Computed values

According to BEEF-vdW, Ga5N2PSb2 (R3m) (P = 5 GPa) has a V/N of 19.3 Å3/atom.
According to PET-OMat-S (machine-learned potential), In4Ni (Im-3m) has a V/N of 23.7 Å3/atom.
At the PET-MAD-S 1.6+D3(BJ) (machine-learned potential) level, Cs2KBiBr6 (Fm-3m) shows a V/N of 40.8 Å3/atom.
At the DFT (r2SCAN) level, BiGeI6K (P312) shows a V/N of 45.2 Å3/atom.
According to MACE-MPA-0 (machine-learned potential), InTe2 (P-3m1) (+0.5% biaxial strain parallel to (10-10)) (remark: doubtful: this method may have relaxed the cell to another structure than the given one) has a V/N of 30.9 Å3/atom.
According to DFT (r2SCAN), C8Nb3Si5 (P3m1) (P = 2 GPa) has a V/N of 11.7 Å3/atom.
According to DFT-PBEsol, PdV4 (Fmmm) (P = 4 GPa) has a V/N of 13.0 Å3/atom.
According to PET-MAD-S 1.6 (machine-learned potential), tricalcium tungstate (P2_1/c) (P = 1.5 GPa) has a V/N of 12.7 Å3/atom. In experiments on Ca3WO6 (P21/c) at ambient pressure, the volume is 12.91 Å³/atom (diffraction).
According to DFT (r2SCAN), LiPd5 (Cmmm) has a V/N of 14.5 Å3/atom.
According to MACE-MPA-0 (machine-learned potential), Ge2Bi2Te5 (Cm) (+1.6% biaxial strain in the (100) plane) has a V/N of 34.4 Å3/atom.
At the rVV10 level, C6H16B2Cl4N2 (P-1) (+4.5% biaxial strain parallel to (001)) shows a V/N of 10.3 Å3/atom.
At the r²SCAN+D3(BJ) level, SbNS2Cl6 (Immm) (at 6 GPa) shows a V/N of 20.7 Å3/atom. Experiment gives SbNS2Cl6 (Immm) at ambient pressure a volume of 26.22 Å³/atom (diffraction).
At the MACE-MPA-0 (machine-learned potential) level, Ge5Se7Sn2 (R-3m) (+3% biaxial strain parallel to (0001)) shows a V/N of 24.5 Å3/atom.
According to DFT-PBEsol, Li4S4Zr (I-42m) has a V/N of 21.4 Å3/atom.
At the MACE-MPA-0 (machine-learned potential) level, Fe5Pt3 (I-4m2) shows a V/N of 13.6 Å3/atom.
At the DFT-PBEsol level, ScInTa2O8 (P2) shows a V/N of 11.9 Å3/atom.